Computed values

According to DFT (r2SCAN), Ca2SnTiO6 (Pmm2) has an atomic volume of 12.5 Å3/atom. When BN (hexagonal layered, P63/mmc) is measured, the smallest direct gap is 6.36 eV (film, 300 K, photocurrent excitation spectroscopy). According to DFT (r2SCAN), hexagonal BN (ε_biax = -1.5% in the (0001) plane) has a calculated minimum vertical band gap of 4.288 eV. According to PBE0, Al6AsSb5 (Cm) has a calculated minimum vertical band gap of 2.201 eV. According to WC, PbRuO2S (P4/mmm) has an electronic density of states near the Fermi level (within about 0.2 eV) of 0.704 states/eV per atom and a spin polarization around the Fermi energy of 12.73 %. At the DFT (PBE) level, BaAu4S6 (R-3m) shows a density ρ of 4.972 g/cm^3, a mean nearest-neighbour (NN) spacing of 2.513 angstrom, a cell parameter a of 7.829 angstrom, a lattice parameter c of 21.10 angstrom and a mean distance d_avg of the 6 nearest atoms from the Ba site of 3.193 angstrom. At the DFT (r2SCAN) level, VSn2S6 (P-3m1) shows a spin polarization around the Fermi energy of 94.73 % and a maximum site-projected spin moment of 1.384 Bohr magnetons. At the hybrid DFT (HSE06) level, TiBiFe2O6 (R3) (at 12 GPa) shows a net spin moment of 0.10 μB/atom. According to r²SCAN+D3(BJ)-ATM, SnGeSi2O8 (Pm) (ε_biax = -1.5% in the (001) plane) has a calculated minimum vertical band gap of 3.475 eV. According to r²SCAN+D3(BJ), La3Al3N2O6 (Cm) (uniaxially strained by +2.4% along [001]) has an effective mass of electrons of 0.50 m_e. According to PET-OMat-S (machine-learned potential), Cu2BrI (R3m) (remark: without LO-TO splitting) has a maximum zone-center phonon frequency (no LO-TO splitting) of 153 1/cm. At the DFT (r2SCAN) level, YAlO3 (R32) (-1% biaxial strain in the (0001) plane) shows a strain energy of 2.810 meV/atom and an avg. in-plane stress (+ = tension) of -3.759 GPa. According to DFT (r2SCAN), RuCo2NiSi8 (C2/m) (ε_biax = +2% in the (100) plane) (remark: doubtful) has a strain energy of 9.876 meV/atom.